LDA (VWN) gives trigonal MgCdSe₂ (P3m1, trigonal) a computed E_gap of 1.16 eV.
mBJ gives layered lithium cobalt oxide (R-3m, rhombohedral) (biaxially strained by +1.5% in the (0001) plane, cell otherwise fixed) a computed E_gap of 3.76 eV.
DFT-PBE gives tetragonal InAlP₂ (P-4m2, tetragonal) (cell parameters taken from GaAlP₂) a computed E_gap of 1.25 eV. In the lab, In0.5Al0.5P (zincblende random alloy, F-43m) shows a smallest direct gap of 2.6 eV (film, low-temperature optical absorption).
PBE+D4 gives β′-MgAg (pressure: 10 GPa) a computed E_gap of 0.00 eV. Experimentally, MgAg (Pm-3m) at ambient pressure has a band gap of 0 eV (metallic, no gap).
DFT-r2SCAN gives tetragonal NiCuAl₂ (P4/mmm, tetragonal) (cell parameters taken from RuCuAl₂) a computed E_gap of 0.00 eV.
DFT-PBEsol predicts that NaCl-type strontium sulfide (+1.2% [111] uniaxial strain) has a computed E_gap of 2.27 eV. As measured, unstrained SrS (Fm-3m) has a band gap of 4.1 eV.
LDA+SOC predicts that tetragonal Ti₂Pt₂GeSi (P-4m2, tetragonal) (+6.75% [001]/[110] shear strain) has a computed E_gap of 0.43 eV.
DFT (LDA) predicts that hafnium nickel tin half-Heusler has a computed E_gap of 0.40 eV. In the lab, it shows a band gap of 0.49 eV (roughly, above 200 K, from the activation of conduction, on a single crystal).
GW (G₀W₀@PBE) predicts that rocksalt rubidium fluoride (Fm-3m, cubic) has a computed E_gap of 9.01 eV. Experiment gives RbF (Fm-3m) a band gap of 10.3 eV (NaCl structure).
DFT-PBEsol gives tetragonal TiCd (P4/nmm, tetragonal) a computed E_gap of 0.00 eV.
DFT-PBE predicts that KAg3Br4 (Pm-3m) has a computed E_gap of 0.87 eV.
HSE06@PBE predicts that rock-salt SrSe (Fm-3m) has a computed E_gap of 3.07 eV. Experiment gives SrSe (Fm-3m) a band gap of 3.81 eV (NaCl type, single crystal, 2 K, indirect, X conduction band to Gamma valence band).
mBJ gives trigonal AlBNP (P3m1, trigonal) ([1-100] axis strained by -1.5%, remaining dimensions unchanged) a computed E_gap of 2.14 eV.
DFT-PBEsol gives tetragonal MgZnO₂ (P4/mmm, tetragonal) (+3% [001]/[100] shear strain) a computed E_gap of 1.57 eV. Measurements on MgZnO2 (alloy, P63mc) find a band gap of 4.5 eV (film).
r2SCAN+D3(BJ) gives SnGe (F-43m) (+1.6% biaxial strain in the (001) plane) a computed E_gap of 0.00 eV.
DFT-PBEsol gives tetragonal MgCdTe₂ (P-4m2, tetragonal) a computed E_gap of 1.42 eV.
DFT (LDA) predicts that MgO (Fm-3m) (+4.5% shear strain between [001] and [110]) has a computed E_gap of 4.43 eV. As measured, unstrained MgO (rock-salt, Fm-3m) has a band gap of 7.8 eV (approximate).
MS2 predicts that orthorhombic MoW₂ (Immm, orthorhombic) has a computed E_gap of 0.00 eV.
TPSS gives YC6 (Pm-3m) (on the lattice of YB6) a computed E_gap of 0.00 eV.
HSEsol gives hexagonal TaInS₂ (P-6m2, hexagonal) a computed E_gap of 0.00 eV.
DFT (LDA) gives Zr3MoAl2N2 (P3m1) (on the lattice of Ti3MoAl2N2) a computed E_gap of 0.00 eV.
HSE06@PBE gives rhombohedral NaNCO (R3m, rhombohedral) ((0001)-plane biaxial strain: +1%) a computed E_gap of 5.92 eV.
DFT-HSE06 gives zinc telluride ((001)-plane biaxial strain: -1.5%) a computed E_gap of 2.30 eV. Experiment gives unstrained ZnTe (F-43m) a band gap of 2.26 eV (298 K).
B3PW91 gives half-Heusler ZrPdSn a computed E_gap of 1.24 eV.